Computed values

| Formula | Space group | System | experiment | Theory | Remark | Result |
|---|---|---|---|---|---|---|
| HfCoZn | Cmcm, orthorhombic | - | - | r2SCAN | - | a-axis length 3.984 Å; lattice constant b 8.872 Å; cell length c 5.027 Å; ρ_calc 11.32 g/cm^3; nearest-neighbor distance averaged over all atoms 2.550 Å; shortest Zn–neighbor distance in the first coordination shell 2.506 Å |
| LuTaS4 | C2/c, monoclinic | - | - | HSE06 | - | a-axis length 7.779 Å; lattice constant b 13.39 Å; cell length c 6.061 Å; ρ_calc 6.370 g/cm^3; nearest-neighbor distance averaged over all atoms 2.421 Å; conventional unit cell angle β 126.9 deg |
| ordered Sn0.25Ge0.125Si0.625 | P3m1, trigonal | -1.6% (0001) biaxial strain | - | r2SCAN | - | a-axis length 3.987 Å; cell length c 13.51 Å; ρ_calc 4.022 g/cm^3; nearest-neighbor distance averaged over all atoms 2.440 Å; shortest Ge–neighbor distance in the first coordination shell 2.405 Å; distance from Ge to its farthest first-shell neighbor 2.434 Å |
| Rh5Mg | Cmmm | - | - | r2SCAN | - | a-axis length 3.815 Å; lattice constant b 11.66 Å; cell length c 3.797 Å; ρ_calc 10.60 g/cm^3; nearest-neighbor distance averaged over all atoms 2.666 Å |
| FrTlBr2 | R-3m, rhombohedral | - | - | r2SCAN | - | a-axis length 4.985 Å; cell length c 24.53 Å; ρ_calc 5.540 g/cm^3; nearest-neighbor distance averaged over all atoms 3.465 Å; mean bond length at the Br site for 6-fold coordination 3.536 Å |
| GaAlN2 | R-3m | at 16 GPa | - | r2SCAN | - | a-axis length 2.869 Å; cell length c 14.06 Å; ρ_calc 6.198 g/cm^3; nearest-neighbor distance averaged over all atoms 2.015 Å; shortest Al–neighbor distance in the first coordination shell 2.000 Å; distance from Al to its farthest first-shell neighbor 2.000 Å |
| magnesium orthovanadate | Cmce, orthorhombic | +1.2% uniaxial deformation along [001] | Mg3V2O8 (orthorhombic, Cmce): a = 6.065, b = 11.442, c = 8.316 Å (powder XRD, on the paper's own axes); unstrained Mg3V2O8 (orthorhombic, Cmce): density = 3.473 g/cm³ (calculated crystallographic density) | r2SCAN | - | a-axis length 6.014 Å; lattice constant b 11.40 Å; cell length c 8.383 Å; ρ_calc 3.498 g/cm^3; nearest-neighbor distance averaged over all atoms 1.791 Å; shortest Mg–neighbor distance in the first coordination shell 2.018 Å |
| TiSTe | R-3m, rhombohedral | - | - | r²SCAN+D3(BJ) | - | a-axis length 3.580 Å; cell length c 38.08 Å; ρ_calc 4.893 g/cm^3; nearest-neighbor distance averaged over all atoms 2.526 Å |
| Sr4YSc7O16 | Pm | at 4 GPa | - | r2SCAN | - | a-axis length 9.667 Å; lattice constant b 3.192 Å; cell length c 11.28 Å; ρ_calc 4.820 g/cm^3; nearest-neighbor distance averaged over all atoms 2.157 Å; shortest Sc–neighbor distance in the first coordination shell 2.056 Å |
| AgSbS | C2/m, monoclinic | pressurized to 1.5 GPa | - | r2SCAN | - | a-axis length 7.402 Å; lattice constant b 4.385 Å; cell length c 8.649 Å; ρ_calc 6.194 g/cm^3; nearest-neighbor distance averaged over all atoms 2.495 Å; shortest Sb–neighbor distance in the first coordination shell 2.499 Å |
| AgInSe2O8 | C2/m, monoclinic | - | - | HSE06 | - | a-axis length 8.635 Å; lattice constant b 5.601 Å; cell length c 7.755 Å; ρ_calc 4.509 g/cm^3; nearest-neighbor distance averaged over all atoms 1.728 Å; conventional unit cell angle β 87.23 deg |
| GaAl2N2As | P2_1, monoclinic | - | - | r2SCAN | - | a-axis length 5.880 Å; lattice constant b 5.479 Å; cell length c 5.891 Å; ρ_calc 4.546 g/cm^3; nearest-neighbor distance averaged over all atoms 2.005 Å; conventional unit cell angle β 119.3 deg |
| VFe | C2/c, monoclinic | - | - | r2SCAN | doubtful | a-axis length 5.033 Å; lattice constant b 8.273 Å; cell length c 2.931 Å; ρ_calc 7.152 g/cm^3; nearest-neighbor distance averaged over all atoms 2.516 Å; mean bond length at the Fe site for 8-fold coordination 2.521 Å |
| CaNi4O8 | R-3m, rhombohedral | -0.5% uniaxial deformation along [0001] | - | r2SCAN | - | a-axis length 5.661 Å; cell length c 16.61 Å; ρ_calc 4.354 g/cm^3; nearest-neighbor distance averaged over all atoms 1.919 Å; shortest Ca–neighbor distance in the first coordination shell 2.356 Å; distance from Ca to its farthest first-shell neighbor 2.356 Å |
| Ti2CSi | P63/mmc | - | a = 3.047, c = 12.804 Å (powder XRD) | r2SCAN | - | a-axis length 3.047 Å; cell length c 12.79 Å; ρ_calc 4.386 g/cm^3; nearest-neighbor distance averaged over all atoms 2.257 Å; shortest Si–neighbor distance in the first coordination shell 2.680 Å; distance from Si to its farthest first-shell neighbor 2.680 Å |
| GaAl2As3 | P3m1 | +1.6% biaxial strain in the (11-20) plane | - | PBEsol | - | a-axis length 4.061 Å; cell length c 10.00 Å; ρ_calc 4.102 g/cm^3; nearest-neighbor distance averaged over all atoms 2.472 Å; shortest Ga–neighbor distance in the first coordination shell 2.475 Å; distance from Ga to its farthest first-shell neighbor 2.494 Å |
| La6Al2O | Fm-3m, cubic | - | - | r2SCAN | - | a-axis length 10.12 Å; ρ_calc 5.792 g/cm^3; nearest-neighbor distance averaged over all atoms 2.746 Å; shortest Al–neighbor distance in the first coordination shell 3.577 Å; distance from Al to its farthest first-shell neighbor 3.577 Å |
| LuMoO4Cl | P-1 | +1% biaxial strain in the (001) plane | LuMoO4Cl (P-1): a = 5.914, c = 6.814 Å (on the paper's own axes) | r2SCAN | - | a-axis length 5.942 Å; lattice constant b 6.530 Å; cell length c 6.808 Å; ρ_calc 5.193 g/cm^3; nearest-neighbor distance averaged over all atoms 1.962 Å; shortest Cl–neighbor distance in the first coordination shell 2.685 Å |
| Ca2SnSe2S | Imm2, orthorhombic | +2.25% (001) biaxial strain | - | r2SCAN | - | a-axis length 4.259 Å; lattice constant b 6.044 Å; cell length c 12.40 Å; ρ_calc 4.047 g/cm^3; nearest-neighbor distance averaged over all atoms 2.931 Å; shortest Sn–neighbor distance in the first coordination shell 2.967 Å |
| Pt2NiAl3 | R3m | +1% biaxial strain in the (11-20) plane | - | r2SCAN | - | a-axis length 4.062 Å; cell length c 21.08 Å; ρ_calc 8.880 g/cm^3; nearest-neighbor distance averaged over all atoms 2.503 Å; shortest Pt–neighbor distance in the first coordination shell 2.477 Å; distance from Pt to its farthest first-shell neighbor 2.613 Å |
| RuAl5 | P-62m | - | - | r2SCAN | - | a-axis length 4.748 Å; cell length c 4.492 Å; ρ_calc 4.468 g/cm^3; nearest-neighbor distance averaged over all atoms 2.675 Å |
| tetragonal lead(II) titanate | - | +1% (110) biaxial strain | unstrained PbTiO3 (P4mm): density = 7.78 g/cm³ (ceramic); unstrained PbTiO3 (tetragonal, P4mm): a = 3.902, c = 4.147 Å | r2SCAN | - | a-axis length 3.853 Å; cell length c 4.531 Å; ρ_calc 7.483 g/cm^3; nearest-neighbor distance averaged over all atoms 1.983 Å; shortest Pb–neighbor distance in the first coordination shell 2.475 Å; distance from Pb to its farthest first-shell neighbor 2.849 Å |
| MgSbSe2Br | C2/m, monoclinic | - | - | HSE06 | - | a-axis length 13.33 Å; lattice constant b 3.934 Å; cell length c 10.26 Å; ρ_calc 4.743 g/cm^3; nearest-neighbor distance averaged over all atoms 2.637 Å; conventional unit cell angle β 90.06 deg |
| ScZrNiZn | P4mm, tetragonal | - | - | r2SCAN | - | a-axis length 3.231 Å; cell length c 6.575 Å; ρ_calc 6.296 g/cm^3; nearest-neighbor distance averaged over all atoms 2.787 Å; mean bond length at the Ni site for 8-fold coordination 2.766 Å |
| HgSc2Se2Te2 | C2, monoclinic | -1.5% (001) biaxial strain | - | r2SCAN | - | a-axis length 8.548 Å; lattice constant b 12.03 Å; cell length c 6.109 Å; ρ_calc 5.035 g/cm^3; nearest-neighbor distance averaged over all atoms 2.653 Å; shortest Te–neighbor distance in the first coordination shell 2.789 Å |
| wurtzite cadmium(II) selenide | - | - | a = 6.05 Å, density = 5.6738 g/cm³ (wurtzite, 298 K, X-ray density) | PBEsol | - | a-axis length 4.296 Å; cell length c 7.012 Å; ρ_calc 5.672 g/cm^3; nearest-neighbor distance averaged over all atoms 2.629 Å; shortest Cd–neighbor distance in the first coordination shell 2.629 Å; distance from Cd to its farthest first-shell neighbor 2.634 Å |
| La3FeBi | R3m | - | - | PBEsol | - | a-axis length 7.324 Å; cell length c 9.047 Å; ρ_calc 8.079 g/cm^3; mean bond length at the Fe site for 6-fold coordination 2.603 Å |
| SnGe2SiO8 | C2/m | - | - | r2SCAN | - | a-axis length 8.774 Å; lattice constant b 5.838 Å; cell length c 4.469 Å; ρ_calc 6.095 g/cm^3; nearest-neighbor distance averaged over all atoms 1.839 Å; conventional unit cell angle β 91.04 deg |
| Ga2SSe2 | Imm2, orthorhombic | +2% (001) biaxial strain | - | r2SCAN | - | a-axis length 3.911 Å; lattice constant b 11.62 Å; cell length c 5.455 Å; ρ_calc 4.413 g/cm^3; nearest-neighbor distance averaged over all atoms 2.311 Å; shortest S–neighbor distance in the first coordination shell 2.220 Å |
| MgZnSSe | P63mc | at 4 GPa | - | r2SCAN | - | a-axis length 3.941 Å; cell length c 12.76 Å; ρ_calc 3.882 g/cm^3; nearest-neighbor distance averaged over all atoms 2.352 Å; shortest S–neighbor distance in the first coordination shell 2.299 Å; distance from S to its farthest first-shell neighbor 2.389 Å |
| ordered CsNa0.5Li0.5Se | P-4m2, tetragonal | - | - | r2SCAN | - | a-axis length 4.868 Å; cell length c 8.019 Å; ρ_calc 3.965 g/cm^3; nearest-neighbor distance averaged over all atoms 3.120 Å; mean bond length at the Se site for 4-fold coordination 2.840 Å |
| Ta4CN | C2/m, monoclinic | - | - | r2SCAN | - | a-axis length 11.16 Å; lattice constant b 3.099 Å; cell length c 5.368 Å; ρ_calc 15.29 g/cm^3; nearest-neighbor distance averaged over all atoms 2.174 Å; conventional unit cell angle β 118.7 deg |